| compound | space group | theory | volume [Å³ per atom] | experiment |
|---|---|---|---|---|
| Ba3Sc2O7 | I4/mmm, no. 139 | r²SCAN | 15.8 | - |
| Mn13Fe11O32 | P-1, no. 2 | r²SCAN+U | 11.1 | - |
| BiAlSeCl4 | I-4 | r²SCAN+rVV10 | 28.3 | volume 28.73 Å³/atom (diffraction) |
| Al2MoO6 | P42/mnm, no. 136 | HSE | 9.5 | - |